First-principles data

DFT-PBEsol run on scandium orthoniobate in C2/c, no. 15 finished: theoretical lowest direct bandgap = 3.418 eV; vs experiment: ScNbO4 (monoclinic wolframite-type, P2/c): band gap = 4.8 eV (powder, UV-vis diffuse reflectance)
r2SCAN+D3(BJ)-ATM run on hafnium germanate in I4₁/amd, no. 141 finished: theoretical lowest direct bandgap = 5.091 eV
hybrid DFT (HSE06) run on ScKSeTe in R3m, no. 160, (112̄0) surface, slab thickness = 8.2 Å finished: theoretical lowest direct bandgap = 2.410 eV
TASK run on ZnSnSSe in P3m1, no. 156 finished: theoretical lowest direct bandgap = 2.187 eV
HISS run on melilite-type Y₂Be₂SiO₇, (100) surface, slab thickness = 7.3 Å finished: theoretical lowest direct bandgap = 6.201 eV
DFT (r2SCAN) run on RhNaK₂F₆ in Fm3̄m, no. 225, (110) surface, slab thickness = 8.9 Å finished: theoretical lowest direct bandgap = 2.065 eV
DFT (LDA) run on ordered MgSn₀.₅Si₀.₅P₂ in I4̄, no. 82 finished: theoretical lowest direct bandgap = 1.640 eV
HSE12s run on ThCs₂H₂S₄ in P1̄, no. 2, (110) surface, slab thickness = 13.1 Å finished: theoretical lowest direct bandgap = 3.559 eV
DFT (LDA) run on SrCu2SiS4 in I-42m finished: theoretical lowest direct bandgap = 1.562 eV; vs experiment: SrCu2SiS4 (P31): smallest direct gap = 3.4 eV (powder, diffuse reflectance)
hybrid DFT (HSE06) run on SnGe2Se2Te in Cmc21, (100) surface, 8.7 Å film finished: theoretical lowest direct bandgap = 1.185 eV
HSE12 run on ordered Ga₀.₅Al₀.₅Bi in I4̄2d, no. 122, (110) surface, slab thickness = 9.0 Å finished: theoretical lowest direct bandgap = 1.096 eV
DFT (LDA) run on Ac₂SiBr₂ in P3̄m1, no. 164, 2D form, number of layers: 2 finished: theoretical lowest direct bandgap = 0.360 eV
DFT (LDA) run on ordered In₀.₅Al₀.₅As₀.₅Sb₀.₅ in Pmn2₁, no. 31 finished: theoretical lowest direct bandgap = 0.248 eV
hybrid DFT (HSE06) run on lithium aluminium oxide in I4₁/amd, no. 141, (110) surface, slab thickness = 8.2 Å finished: theoretical lowest direct bandgap = 5.321 eV
hybrid DFT (HSE06) run on MgCdO2 in Pmmn, (010) surface, 9.0 Å film finished: theoretical lowest direct bandgap = 3.005 eV
hybrid DFT (HSE06) run on ZrIn₂F₆ in C2/m, no. 12, (010) surface, slab thickness = 7.7 Å finished: theoretical lowest direct bandgap = 4.479 eV
hybrid DFT (HSE06) run on ordered In₀.₄Al₀.₆P₀.₄As₀.₆ in C2, no. 5, (100) surface, slab thickness = 4.5 Å finished: theoretical lowest direct bandgap = 0.992 eV
HSEsol run on h-BN in P63/mmc, sheet, 1 layer finished: theoretical lowest direct bandgap = 6.059 eV; vs experiment: BN (hexagonal (layered), P63/mmc): smallest direct gap = 6.42 eV (film, 300 K, photocurrent excitation spectroscopy)
DFT-PBEsol run on Zn₂BaSb₂ in P3̄m1, no. 164, (112̄0) surface, slab thickness = 4.5 Å finished: theoretical lowest direct bandgap = 1.322 eV
HSEsol run on Al₂GaN₃, (010) slab, t_film ≈ 14 Å, surface ∥ parent {110}_cubic, outermost Al → B finished: theoretical lowest direct bandgap = 3.233 eV
hybrid DFT (HSE06) run on LaAcS₄ in Cm, no. 8 finished: theoretical lowest direct bandgap = 3.609 eV, hole effective mass mh* harmonically averaged over directions = 0.639 m_0
hybrid DFT (HSE06) run on Sr₃Si₂As₄ in C2/c, no. 15, (001) surface, slab thickness = 12.4 Å finished: theoretical lowest direct bandgap = 1.765 eV
DFT-PBEsol run on BeCdSe2 in I-42d, (110) surface, 6.0 Å film finished: theoretical lowest direct bandgap = 2.289 eV
DFT (r2SCAN) run on ZnLiKTe₂ in I4̄m2, no. 119, (100) surface, slab thickness = 4.3 Å finished: theoretical lowest direct bandgap = 2.356 eV
hybrid DFT (HSE06) run on MgCaS₂ in Cmcm, no. 63, (001) surface, slab thickness = 10.9 Å finished: theoretical lowest direct bandgap = 4.270 eV
hybrid DFT (HSE06) run on ordered Ga₀.₇₅Al₀.₂₅P₀.₅Sb₀.₅ in P3m1, no. 156, (112̄0) surface, slab thickness = 6.1 Å finished: theoretical lowest direct bandgap = 1.028 eV
PBEsol+D3 run on Al2B4N5P in R3, sheet, 2 layers finished: theoretical lowest direct bandgap = 1.131 eV
HSE06@PBE run on Zn₂CaP₂ in P3̄m1, no. 164, (101̄1) surface, slab thickness = 12.3 Å finished: theoretical lowest direct bandgap = 1.845 eV
HISS+SOC run on ordered BeHg₀.₅Zn₀.₅Se₂ in Cm, no. 8, (010) surface, slab thickness = 5.8 Å finished: theoretical lowest direct bandgap = 3.078 eV
HISS run on Y2O3, (001) film, about 13 Å thick, with Lu for the outermost Y finished: theoretical lowest direct bandgap = 4.755 eV
HSE06+D3(BJ) run on N₂SI₂ in P2₁/c, no. 14, 2D form, number of layers: 2 finished: theoretical lowest direct bandgap = 2.720 eV
r2SCAN+D3(BJ) run on germanium monophosphide in P3̄m1, no. 164, 2D form, 1-layer finished: theoretical lowest direct bandgap = 2.419 eV; vs experiment: bulk GeP (C2/m): band gap = 0.9 eV